DFT results

We ran MS-B86bl on Sc2CuAgSe4 in Cm (at 3 GPa) and found that its cell volume per atom is 21.4 Å³/atom.
We ran PET-OMat-S (machine-learned potential) on Al2 In2 N1 Sb3 in Pmm2, no. 25 and found that its cell volume per atom is 26.6 Å³/atom.
We ran PET-OMat-S (machine-learned potential) on Fe1 Ni1 Ti4 in P4/mmm, no. 123 and found that its cell volume per atom is 14.4 Å³/atom.
We ran rVV10 on NiCo2Al3 in P4/mmm and found that its cell volume per atom is 11.9 Å³/atom.
When Al3 Nb1 Ta2 Ti3 W3 in Imm2, no. 44 is calculated with SevenNet-0 (machine-learned potential), the cell volume per atom is 16.5 Å³/atom.
When Ga2Se2Te in I41md (+0.5% uniaxial strain along [001]) is calculated with r2SCAN-L, the cell volume per atom is 29.2 Å³/atom. Measurements on unstrained Ga2Se2Te (I41md) find a volume of 28.26 Å³/atom (diffraction).
When Be1 P2 Rb4 in R-3m, no. 166 is calculated with DFT-LDA, the cell volume per atom is 33.1 Å³/atom.
We ran HSE06 hybrid DFT on HfPtGa in P-6m2 and found that its cell volume per atom is 17.2 Å³/atom.
When MgCd6Se6Te in R3m is calculated with DFT-LDA, the cell volume per atom is 28.2 Å³/atom.
When In4PN2Sb in Pm is calculated with SevenNet-0 (machine-learned potential) (remark: doubtful: it relaxed to a cell whose proportions differ from the given one's by over 8%), the cell volume per atom is 22.3 Å³/atom.
We ran PET-OMAD-S+D3(BJ) (machine-learned potential) on Au1 Ir1 S2 in R-3m, no. 166 (-1% uniaxial strain along [0001]) and found that its cell volume per atom is 18.2 Å³/atom.
When Co1 Ni2 Ru1 Si8 in P4/mmm, no. 123 is calculated with HSE06 hybrid DFT, the cell volume per atom is 13.2 Å³/atom.
We ran HSE06 hybrid DFT on As1 Nb1 Si1 in P4/nmm, no. 129 (-1% biaxial strain in the (110) plane) and found that its cell volume per atom is 15.7 Å³/atom. As measured, unstrained As1 Nb1 Si1 (P4/nmm) has a volume of 16.04 Å³/atom (diffraction).
When As1 Li2 Rb1 in R-3m, no. 166 is calculated with r2SCAN meta-GGA, the cell volume per atom is 25.4 Å³/atom.
When Ag1 As2 Ba2 Li1 in P-6m2, no. 187 is calculated with r2SCAN meta-GGA, the cell volume per atom is 27.5 Å³/atom.
When CdHgSb4S8 in C2/m is calculated with HSE06+D3(BJ), the cell volume per atom is 23.3 Å³/atom.